Simulation summary

When Au$_{3}$NbS$_{3}$Se (R3m) (using the Ag$_{3}$NbS$_{3}$Se cell parameters) is calculated with DFT (PBEsol), the bulk modulus is 34 GPa.
When BaAgAuSiTe$_{3}$Se (P1) is calculated with PET-OMat-S (machine-learned potential), the bulk modulus is 23 GPa.
We ran DFT (PBEsol) on BaAu$_{2}$Si (P6$_{3}$/mmc) and found that its bulk modulus is 67 GPa.
We ran B3PW91 on zinc-blende strontium oxide (remark: doubtful) and found that its bulk modulus is 63 GPa. As measured, SrO (phase not stated) has a bulk modulus of 86.5 GPa (160 K, from single-crystal elastic constants).
We ran vdW-DF on BaAu2 (P6/mmm) and found that its bulk modulus is 45 GPa.
When Cd$_{3}$P$_{2}$O$_{8}$ (P$\bar{1}$) is calculated with r2SCAN meta-GGA, the bulk modulus is 69 GPa.
When FeCo5Li2 (I4/mmm) is calculated with MACE-MPA-0 (machine-learned potential), the bulk modulus is 92 GPa.
We ran PET-OMat-S+D3(BJ) (machine-learned potential) on Zr$_{4}$N$_{4}$BrClI$_{2}$ (Aem2) and found that its bulk modulus is 36 GPa.
We ran HSE06 hybrid DFT on Cs$_{2}$CeBr$_{6}$ (P$\bar{3}$m1) and found that its bulk modulus is 8 GPa.
We ran DFT (PBEsol) on K$_{2}$BaTa$_{2}$O$_{7}$ (I4/mmm) and found that its bulk modulus is 107 GPa.
When Ru$_{4}$Pt$_{2}$NiAl$_{7}$ (C2/m) is calculated with PET-OMat-S (machine-learned potential), the bulk modulus is 191 GPa.
We ran SevenNet-0 (machine-learned potential) on RbCuC2 (P42/mmc) and found that its bulk modulus is 30 GPa.
When MgMnCoPt (F$\bar{4}$3m) (using the MgMnRhPt cell parameters) is calculated with DFT (PBEsol), the bulk modulus is 103 GPa.
When rock-salt germanium selenide (Fm$\bar{3}$m) (external pressure of 2 GPa) is calculated with DFT-LDA, the bulk modulus is 80 GPa. Experimentally, GeSe (Pnma) at ambient pressure has a bulk modulus of 37.9 GPa.
We ran MACE-MPA-0 (machine-learned potential) on Pb3BeSSe3 (Cm) and found that its bulk modulus is 21 GPa.
When URhSn$_{5}$ (P4/mmm) is calculated with PET-OMat-S (machine-learned potential), the bulk modulus is 69 GPa.